{"compound": "WMoC", "space_group": "R3m", "method": "PET-OMat-S (machine-learned potential)", "C44 [GPa]": 84.68, "polycrystalline Poisson's ratio ν (Hill average)": 0.328, "polycrystalline longitudinal sound velocity [km s⁻¹]": 5.746, "transverse wave speed c_T in a polycrystalline solid [km s⁻¹]": 2.904, "Θ_D (elastic) [K]": 417.8}
{"compound": "FeSi-type PtAl", "method": "EAM (force field)", "cell volume per atom [Å³ per atom]": 15.3}
{"compound": "AlB2N2P", "space_group": "P3m1, no. 156", "system": "ε_biax = +1.5% in the (0001) plane", "method": "DFT-LDA", "cell volume per atom [Å³ per atom]": 9.6}
{"compound": "antifluorite Rb2S", "space_group": "Fm-3m", "system": "+1.6% biaxial strain in the (001) plane", "method": "PBE+D3(BJ)", "strain-induced change in total energy [meV per atom]": 1.936, "average in-plane normal stress (+ tensile, − compressive) [GPa]": 0.533}
{"compound": "B3 beryllium telluride", "system": "+2% [111] uniaxial strain, lateral dimensions fixed", "method": "PW91", "hole effective mass m_h* harmonically averaged over directions [m_0]": 0.289, "strain-induced change in total energy [meV per atom]": 3.320, "uniaxial tensile stress (negative in compression) [GPa]": 2.323}
{"compound": "TaWRuC", "space_group": "P-6m2", "method": "PET-MAD-S 1.6 (machine-learned potential)", "Voigt–Reuss–Hill shear modulus [GPa]": 119.8, "Young's modulus (Voigt–Reuss–Hill average) [GPa]": 314.6, "C11 [GPa]": 451.3, "C12 [GPa]": 142.7, "C13 [GPa]": 203.1, "C33 [GPa]": 544.4}
{"compound": "tetragonal magnesium hydride", "system": "uniaxial strain ε = -0.5% along [110]", "method": "DFT (PBEsol)", "cell volume per atom [Å³ per atom]": 10.0, "experiment": "unstrained MgH2 (P42/mnm): volume = 10.27 Å³/atom (diffraction)"}
{"compound": "TaRhCo2", "space_group": "P4/mmm, no. 123", "method": "PET-OMat-S (machine-learned potential)", "enthalpy of formation [eV atom⁻¹]": -0.34}
{"compound": "TiNbMoAl", "space_group": "F-43m, no. 216", "method": "DFT (PBEsol)", "polycrystalline Poisson's ratio ν (Hill average)": 0.370, "polycrystalline longitudinal sound velocity [km s⁻¹]": 5.961, "transverse wave speed c_T in a polycrystalline solid [km s⁻¹]": 2.709, "Θ_D (elastic) [K]": 360.9}
{"compound": "TiRhCoAl", "space_group": "P4mm, no. 99", "method": "DFT (PBE)", "ρλ along the c-axis [10⁻¹⁶ Ω m²]": 37.92}
{"compound": "VNbC", "space_group": "P3m1", "system": "on the lattice of TaNbC", "method": "DFT (PBEsol)", "resistivity ρ at 300 K [μΩ·cm]": 52.9}
{"compound": "D022 titanium trialuminide", "system": "pressure: 1.5 GPa", "method": "EAM (force field)", "remark": "doubtful: it relaxed to a cell whose proportions differ from the given one's by over 8%", "cell volume per atom [Å³ per atom]": 16.5}